tetragonal Ni6CuAl in P4/mmm (+3.6% shear strain between [001] and [110]) was studied in GGA-PBEsol, where its density of states within about 0.2 eV of the Fermi level equals 1.086 states/eV per atom, its spin polarisation near the Fermi level equals -38.97 %, its largest spin moment on one atom equals 0.415 μB, its energy relative to the unstrained cell equals 5.616 meV/atom and its shear stress equals 4.640 GPa. Experiment gives HfC (Fm-3m) a bulk modulus of 242 GPa (room-temperature experiment of Brown et al. 1966). rock-salt HfC in Fm-3m was studied in LDA, where its bulk modulus equals 268 GPa. Within revPBE, cubic Cs2TlMnF6 in Fm-3m (remark: doubtful: it includes the strain energy of another functional's geometry) is found to have a formation energy of -2.40 eV/atom. A15 Cr3Ir (+1.6% uniaxial strain along [110], other dimensions held) was studied in r²SCAN (remark: doubtful), where its energy relative to the unstrained cell equals 4.210 meV/atom. Within r²SCAN, cubic MoAu7 in Fm-3m (remark: doubtful: it includes the strain energy of another functional's geometry) is found to have a formation energy of 0.21 eV/atom. Within GGA-PBE, rhombohedral CaZnAsI in R3m is found to have a density of 4.053 g/cm³, a mean distance to the nearest neighbour of 2.789 Å, a lattice constant a of 4.222 Å, a lattice constant c of 24.47 Å and a mean distance from the As site to its 6 nearest neighbours of 2.792 Å. Within GGA-PBE, ZnNi2O4 in Fd-3m (no spin) is found to have a volume of 10.1 Å³/atom. Na5Cl4Br in R-3m (-1.5% biaxial strain in the (0001) plane) was studied in GGA-PBEsol, where its theoretical smallest direct gap equals 4.119 eV. rhombohedral GaLaO3 in R-3c (+2.4% biaxial strain in the (0001) plane) was studied in r²SCAN, where its lowest optical phonon at the zone centre (negative if imaginary) equals 72.03 cm⁻¹. hexagonal Ti2CO in P-6m2 was studied in WC, where its density of states within about 0.2 eV of the Fermi level equals 0.440 states/eV per atom and its mean Fermi velocity equals 2.675 10⁵ m/s. trigonal Zn2SeTe in P3m1 was studied in LDA (remark: doubtful: the gap is so narrow that the bands may be inverted), where its hole mass (harmonic mean over directions) equals 0.142 m_e. A sheet of VSe2 was studied in LDA (remark: doubtful), where its magnetic moment equals 0.00 μB/atom. As measured, unstrained MgS (rock salt, Fm-3m) has a static permittivity of 11. Within GGA-PBEsol, rock-salt MgS in Fm-3m (-1.5% uniaxial strain along [001]) is found to have a static dielectric constant of 14.4. Within vdW-DF-cx, orthorhombic Rb2Ni3S4 in Fmmm (-1.5% uniaxial strain along [010]) is found to have a volume of 20.9 Å³/atom. tetragonal Sr2NbRuO6 in P4/mbm was studied in HSEsol, where its magnetic moment equals 0.11 μB/atom. tetragonal CoNiAl2 in P4/mmm (+2% biaxial strain in the (001) plane) was studied in GGA-PBEsol, where its lattice constant a equals 2.884 Å, its lattice constant c equals 5.592 Å, its density equals 6.128 g/cm³, its mean distance to the nearest neighbour equals 2.466 Å, its shortest distance from Ni to its first shell of neighbours equals 2.485 Å and its longest distance from Ni to its first shell of neighbours equals 2.485 Å.